vdW-DF3-opt2 predicts that Ca2TaPt4Si3 (space group P-4m2) has a volume of 18 Å³ per atom.
r2SCAN+D3(BJ) gives C6H6Br2As2O (space group P-1) a theoretical band gap of 0.7 eV.
BEEF-vdW predicts that Cr3Au (space group Pm-3n) has a lowest optical phonon at the zone centre (negative if imaginary) of 63.08 cm⁻¹.
r2SCAN+rVV10 gives CO2 (space group Cmce) (at p = 0.5 GPa) (remark: without LO-TO splitting) a top optical phonon of 2390 cm⁻¹. As measured, CO2 (alpha-CO2 (cubic), Pa-3) has a highest zone-centre phonon of 2344 cm⁻¹ (film, 65 K, infrared transmission spectroscopy).
PBEsol gives Mg2ZrTiO6 (space group P4/mmm) a volume of 12 Å³ per atom.
LDA predicts that TiTeSe2 (space group Pm) (remark: doubtful: the average over energy may be far from the value at the Fermi level itself, and can even change the other way) has a density of states within about 0.2 eV of the Fermi level of 0.210 states/eV per atom.
PBEsol gives BiNbO4 (space group Cmc21) a volume of 14 Å³ per atom. Experiment gives BiNbO4 (P-1) a volume of 13.55 Å³/atom (diffraction).
r2SCAN+rVV10 gives Nb3S2Te4 (space group P3m1) a density of states within about 0.2 eV of the Fermi level of 1.037 states/eV per atom.
TM gives CdAlBr5 (space group Immm) a volume of 30 Å³ per atom.
r2SCAN gives Cd6InSb (space group I4/mmm) a volume of 24 Å³ per atom.
r2SCAN gives NbVRu3Ge2 (space group R3m) (remark: doubtful: the gap is so narrow that the bands may be crossed or inverted) a theoretical smallest direct gap of 0.765 eV.
HSE12s gives Ti5Ta (space group P-62m) (-2.4% uniaxial strain along [0001]) a volume of 17 Å³ per atom.
HSE06 gives Mg2Zn4SSe5 (space group Cm) a density of 4.331 g/cm³, a mean distance to the nearest neighbour of 2.447 Å, a lattice constant a of 13.45 Å, a lattice constant b of 4.051 Å, a lattice constant c of 11.48 Å and a β of the conventional cell of 115.4 °.
HSE06 predicts that 4H-ZnS (uniaxial strain ε = -2% along [1-100]) has a volume of 20 Å³ per atom. Experiment gives unstrained ZnS (4-layer polytype, P63mc) a volume of 19.81 Å³/atom (diffraction).
PET-OMat-S (machine-learned potential) gives Ti3W3CN5 (space group P3m1) an energy of formation of -0.8 eV per atom.
MACE-MPA-0 (machine-learned potential) gives CaGaF5 (space group Immm) a volume of 15 Å³ per atom.